Sn₃Ge₇Si₂ in No. 8 (+2% biaxial strain in the (010) plane) was studied in r²SCAN, where its lattice parameter along the a axis equals 15.74 Å, its b-axis lattice constant equals 4.066 Å, its c-axis lattice parameter equals 10.08 Å, its density equals 4.929 g cm⁻³, its average distance from each atom to its closest neighbor equals 2.514 Å and its minimum distance from Ge to its nearest neighbors equals 2.435 Å.
Ti₅MoCo₄ in No. 123 (+0.75% biaxial strain in the (001) plane) was studied in r²SCAN, where its lattice parameter along the a axis equals 3.054 Å, its c-axis lattice parameter equals 14.59 Å, its density equals 6.969 g cm⁻³, its average distance from each atom to its closest neighbor equals 2.587 Å, its minimum distance from Ti to its nearest neighbors equals 2.543 Å and its distance from titanium to the furthest atom in its first coordination sphere equals 3.111 Å.
Within r²SCAN, NaTi2O4 in Pnma is found to have a lattice parameter along the a axis of 9.253 Å, a b-axis lattice constant of 2.948 Å, a c-axis lattice parameter of 10.74 Å, a density of 4.142 g cm⁻³, an average distance from each atom to its closest neighbor of 2.037 Å and a shortest Ti nearest-neighbor distance of 1.953 Å. As measured, it has a = 9.261, b = 2.956, c = 10.754 Å (diffraction, on the paper's own axes).
Within PBEsol, Cs2RbFeF6 in I4/m (no spin) is found to have a lattice parameter along the a axis of 6.367 Å, a c-axis lattice parameter of 9.003 Å, a density of 4.742 g cm⁻³ and an average distance from each atom to its closest neighbor of 2.209 Å.
Ni₈CuAu₃ in No. 187 (at 6 GPa) was studied in PBEsol, where its lattice parameter along the a axis equals 4.132 Å, its c-axis lattice parameter equals 9.800 Å, its density equals 12.88 g cm⁻³, its average distance from each atom to its closest neighbor equals 2.383 Å, its minimum distance from Cu to its nearest neighbors equals 2.329 Å and its distance from copper to the furthest atom in its first coordination sphere equals 2.660 Å.
MgCu2ZnO4 in Pmm2 (Pmm2 order with 33% unlike pairs) was studied in r²SCAN, where its lattice parameter along the a axis equals 3.676 Å, its b-axis lattice constant equals 4.067 Å, its c-axis lattice parameter equals 5.833 Å, its density equals 5.346 g cm⁻³ and its average distance from each atom to its closest neighbor equals 2.012 Å.
Sr₂Mn₂CP₂ in No. 12 was studied in r²SCAN, where its lattice parameter along the a axis equals 10.83 Å, its b-axis lattice constant equals 3.859 Å, its c-axis lattice parameter equals 7.118 Å, its density equals 4.802 g cm⁻³, its average distance from each atom to its closest neighbor equals 2.197 Å and its lattice parameter β (conventional cell) equals 123.4 deg.
Within r²SCAN, ordered HfFeIrAl₀.₅Ga₀.₅ in No. 115 is found to have a lattice parameter along the a axis of 4.342 Å, a c-axis lattice parameter of 12.28 Å, a density of 13.62 g cm⁻³ and an average distance from each atom to its closest neighbor of 2.654 Å.
Within HSE06+D3, ordered Sn₀.₅Ge₀.₅S₀.₅Se₁.₅ in No. 11 (+4.5% biaxial strain in the (100) plane) is found to have a lattice parameter along the a axis of 6.044 Å, a b-axis lattice constant of 3.824 Å, a c-axis lattice parameter of 13.20 Å, a density of 5.012 g cm⁻³, an average distance from each atom to its closest neighbor of 2.572 Å and a minimum distance from Ge to its nearest neighbors of 2.458 Å.
Within HSE06+D3, GeBr4 in C2/c (at 8 GPa) is found to have a lattice parameter along the a axis of 11.20 Å, a b-axis lattice constant of 4.970 Å, a c-axis lattice parameter of 9.909 Å, a density of 5.277 g cm⁻³, an average distance from each atom to its closest neighbor of 2.249 Å and a mean bond length between the Ge site and its 4 nearest neighbours of 2.249 Å.
LiLuO₂ in No. 141 (+0.75% biaxial strain in the (110) plane) was studied in HSE06, where its lattice parameter along the a axis equals 4.366 Å, its c-axis lattice parameter equals 10.24 Å, its density equals 7.278 g cm⁻³, its average distance from each atom to its closest neighbor equals 2.202 Å, its minimum distance from Lu to its nearest neighbors equals 2.202 Å and its distance from lutetium to the furthest atom in its first coordination sphere equals 2.270 Å. Experiment gives unstrained LiLuO2 (tetragonal, I41/amd) a = 4.37, c = 9.9 Å (powder).
In₂Ge₂S₇ in No. 227 (at 8 GPa) was studied in r²SCAN, where its lattice parameter along the a axis equals 11.86 Å, its density equals 4.779 g cm⁻³, its average distance from each atom to its closest neighbor equals 2.390 Å, its minimum distance from In to its nearest neighbors equals 2.567 Å, its distance from indium to the furthest atom in its first coordination sphere equals 2.868 Å and its ΔV/V0 equals -7.578 %.
Within r²SCAN, AgZrNO in No. 123 (at 10 GPa) is found to have a lattice parameter along the a axis of 3.283 Å, a c-axis lattice parameter of 4.370 Å, a density of 8.076 g cm⁻³, an average distance from each atom to its closest neighbor of 2.185 Å, a minimum distance from N to its nearest neighbors of 2.185 Å and a distance from nitrogen to the furthest atom in its first coordination sphere of 2.322 Å.
Within HSE06, R-niobium pentoxide (-1.2% uniaxial strain along [001]) is found to have a lattice parameter along the a axis of 12.88 Å, a b-axis lattice constant of 3.812 Å, a c-axis lattice parameter of 3.919 Å, a density of 4.590 g cm⁻³, an average distance from each atom to its closest neighbor of 1.847 Å and a minimum distance from Nb to its nearest neighbors of 1.768 Å. When unstrained Nb2O5 (phase not stated) is measured, the density is 4.47 g/cm³ (theoretical (fully dense)).
MgHf₄TiNi₆ in No. 44 (+0.5% biaxial strain in the (001) plane) was studied in r²SCAN, where its lattice parameter along the a axis equals 4.395 Å, its b-axis lattice constant equals 6.309 Å, its c-axis lattice parameter equals 13.17 Å, its density equals 10.35 g cm⁻³, its average distance from each atom to its closest neighbor equals 2.590 Å and its minimum distance from Ni to its nearest neighbors equals 2.508 Å.
B₂S₂O₉ in No. 5 was studied in HSE06+D3, where its lattice parameter along the a axis equals 7.771 Å, its b-axis lattice constant equals 4.191 Å, its c-axis lattice parameter equals 8.660 Å, its density equals 2.714 g cm⁻³, its average distance from each atom to its closest neighbor equals 1.434 Å and its lattice parameter β (conventional cell) equals 94.44 deg. In the lab, it shows a = 7.76, b = 4.166, c = 8.613 Å (quoted from Logemann and Wickleder, on the paper's own axes).